Simulation summary

DFT (PBE) gives BaMn2Al9 (space group C2/c, monoclinic) a net magnetic moment of 0.34 μB per atom.
DFT (PBEsol) gives Li2ZnAl (space group Fm-3m, cubic) a density of states within about 0.2 eV of the Fermi level of 0.267 states/eV per atom.
PET-OMat-S (machine-learned potential) predicts that In4P2NSb (space group R3m, rhombohedral) has a volume of 25.8 Å³ per atom.
DFT (PBEsol) gives MgV2O6 (space group C2/m, monoclinic) a hole mass (harmonic mean over directions) of 3.392 m_e.
DFT (LDA) predicts that Fe (space group Fm-3m, cubic) (remark: doubtful) has a bulk modulus of 351 GPa. In the lab, Fe (Im-3m) shows a bulk modulus of 168.3 GPa (isothermal).
DFT (PBEsol) gives TaVWN3 (space group Amm2, orthorhombic) (+2.4% strain applied along the [001] axis) a density of states within about 0.2 eV of the Fermi level of 0.416 states/eV per atom, an energy relative to the unstrained cell of 9.859 meV/atom and a uniaxial stress, positive in tension of 13.49 GPa.
DFT (r2SCAN) gives AgLiTa2O6 (space group Cmmm, orthorhombic) a formation energy of -2.55 eV per atom.
DFT (PBEsol) predicts that NiPb3P4 (space group I-42m, tetragonal) has a density of 6.714 g/cm³, a mean distance to the nearest neighbour of 2.350 Å, a lattice constant a of 5.826 Å, a lattice constant c of 11.72 Å and a mean distance from the Pb site to its 4 nearest neighbours of 2.676 Å.
DFT (PBEsol) gives Zn2SeTe (space group R-3m, rhombohedral) a lowest optical phonon at the zone centre (negative if imaginary) of 45.49 cm⁻¹.
DFT (PBE) predicts that a 2D sheet of C has a lowest optical phonon at the zone centre (negative if imaginary) of 870.4 cm⁻¹.
PBE+D3(BJ) gives trigonal Te (space group P3_121, trigonal) (at 1.5 GPa) (remark: without LO-TO splitting) a highest zone-center phonon frequency of 128 cm⁻¹. In experiments on Te (P3221) at ambient pressure, the highest zone-centre phonon is 141 cm⁻¹ (Raman at room temperature).
DFT (PBE) gives Mo3Co3B (space group Fd-3m) a volume of 12.3 Å³ per atom.
DFT (PBEsol) predicts that a 2D sheet of WTe2 (strained +2% along both in-plane axes) has an ionization potential of 4.84 eV.
DFT (PBEsol) predicts that GeSi2O6 (space group C222) (at 12 GPa) has a lattice constant a of 5.005 Å, a lattice constant b of 8.342 Å, a lattice constant c of 5.687 Å, a density of 3.144 g/cm³, a mean distance to the nearest neighbour of 1.602 Å and a shortest distance from Ge to its first shell of neighbours of 1.710 Å.
DFT (LDA) predicts that alpha-quartz SiO2 has a volume of 12.3 Å³ per atom. Experimentally, it has a volume of 12.56 Å³/atom (298 K, diffraction).
DFT (PBE) gives In2Ga3As5 (space group R3m) (+1% biaxial strain in the (0001) plane) an energy relative to the unstrained cell of 1.793 meV/atom and a mean in-plane stress, positive in tension of 1.145 GPa.
WC gives Al4PAs2Sb (space group Pm, monoclinic) (biaxial ε∥ = -1.5%, (010) plane) a calculated smallest direct gap of 0.809 eV.
r²SCAN+rVV10 predicts that Mo4Te3 (space group R-3m) has a density of states within about 0.2 eV of the Fermi level of 0.721 states/eV per atom.
RPBE gives Ni (space group Fm-3m) (spins alternating (001) planes) a largest spin moment on one atom of 0.168 μB, a Drude plasma energy (mean over directions) of 5.776 eV, a Drude plasma energy (in the basal plane) of 5.761 eV, a Drude plasma energy (along c) of 5.805 eV, a resistivity times mean free path, ρλ (mean over directions) of 3.654 10⁻¹⁶ Ω m² and a resistivity times mean free path, ρλ (in the basal plane) of 3.651 10⁻¹⁶ Ω m². Experimentally, Ni (Fm-3m) has an ordered moment of 0.6 μB (for Ni, reduced to saturation at 0 K), a plasma energy of 4.88 eV (Drude fit by eye to infrared optical constants) and a product of resistivity and mean free path of 18.3 10⁻¹⁶ Ω m² (film, 295 K, by Fuchs' model, Fuchs-Sondheimer fit of resistivity against thickness).
DFT (PBEsol) gives orthorhombic MgSiN2 (space group Pna2_1, orthorhombic) (+2% strain applied along the [100] axis) a mean electron effective mass of 0.35 electron masses.
DFT (PBEsol) gives rocksalt LaAs (space group Fm-3m, cubic) a density of 6.240 g/cm³, a mean distance to the nearest neighbour of 3.053 Å, a lattice constant a of 6.105 Å and a mean distance from the As site to its 6 nearest neighbours of 3.053 Å. As measured, it has a = 6.137 Å (NaCl type).
DFT (r2SCAN) gives Ag5CuSn2 (space group Pm, monoclinic) (+2.4% (001) biaxial strain, out-of-plane dimension fixed) a mean distance to the nearest neighbour of 2.918 Å, a shortest distance from Ag to its first shell of neighbours of 2.874 Å and a longest distance from Ag to its first shell of neighbours of 3.102 Å.
PET-OMat-S+D3(BJ) (machine-learned potential) gives pyrochlore Cd2Ta2O7 (strained +2.25% in shear between [001] and [110]) an energy relative to the unstrained cell of 1.917 meV/atom and a shear stress of 2.106 GPa.
DFT (r2SCAN) predicts that KNaNiF4 (space group Fmm2) (-1% biaxial strain in the (110) plane) has a longest distance from K to its first shell of neighbours of 2.824 Å and a strain normal to the (110) plane of 0.861 %.
DFT (PBE) predicts that PtAu2CoSi4 (space group Pm, monoclinic) (remark: doubtful: it includes the strain energy of another functional's geometry) has a formation energy of -0.22 eV per atom.
DFT (PBEsol) gives SnGeSi2O8 (space group Imm2, orthorhombic) (+2% (010) biaxial strain, out-of-plane dimension fixed) a mean distance to the nearest neighbour of 1.827 Å, a shortest distance from O to its first shell of neighbours of 1.779 Å and a longest distance from O to its first shell of neighbours of 2.043 Å.
rSCAN predicts that Hg2MgS2Se (space group I-4m2, tetragonal) (remark: doubtful: it includes the strain energy of another functional's geometry) has a formation energy of -0.73 eV per atom.
DFT (PBEsol) predicts that Cs2RbI3 (space group I4/mmm, tetragonal) has a formation energy of -1.88 eV per atom.
AM05 gives LaLuAl2O6 (space group P21/c) a calculated smallest direct gap of 3.242 eV.
DFT (r2SCAN) gives YSi2NbO8 (space group I-4m2) a hole mass (harmonic mean over directions) of 2.491 m_e.
DFT (PBEsol) predicts that H2InFeO4 (space group Pm, monoclinic) (remark: doubtful) has a mean electron effective mass of 4.55 electron masses.
PBE+D3(BJ) gives SnMoS3Se (space group P3m1) (at 6 GPa) a volume of 18.2 Å³ per atom.